CuGa$_{5}$Se$_{8}$ (P$\bar{4}$2m)
functional: r2SCAN meta-GGA
computed band-gap energy: 0.80 eV

Ti$_{8}$C$_{3}$N$_{4}$ (R$\bar{3}$m)
functional: r2SCAN meta-GGA
computed band-gap energy: 0.00 eV

ordered Mg$_{0.5}$Hg$_{0.5}$S (P$\bar{4}$m2)
functional: DD-r²SCANH with spin-orbit coupling
computed band-gap energy: 2.56 eV

RbNbO(P$_{2}$O$_{7}$) (P2$_{1}$/c)
functional: G0W0 with spin-orbit coupling
computed band-gap energy: 6.52 eV

C15 Laves phase BaRh$_{2}$
functional: r²SCAN+rVV10
computed band-gap energy: 0.00 eV
measured: band gap 0 eV (C15, a metal, no gap)

CaHf$_{4}$N$_{6}$ (Cmcm)
functional: PBE0
computed band-gap energy: 2.29 eV

InAsO$_{3}$ (R3m)
functional: DD-r²SCANH with spin-orbit coupling
computed band-gap energy: 5.73 eV

Eu2AsI (R-3m)
functional: HSE06 hybrid DFT
computed band-gap energy: 0.91 eV

Na2NiO2 (Cmc21)
functional: evGW0
computed band-gap energy: 3.78 eV

La$_{3}$Au$_{3}$Sb$_{4}$ (I$\bar{4}$3d)
functional: r2SCAN meta-GGA
computed band-gap energy: 0.76 eV
measured: band gap 0.15 eV (polycrystal, optical reflectivity)

K$_{3}$Ag$_{3}$As$_{2}$ (R$\bar{3}$m)
functional: r²SCAN+rVV10
computed band-gap energy: 1.28 eV

RbCO$_{2}$N$_{3}$ (Pm)
functional: G0W0 with spin-orbit coupling
computed band-gap energy: 7.33 eV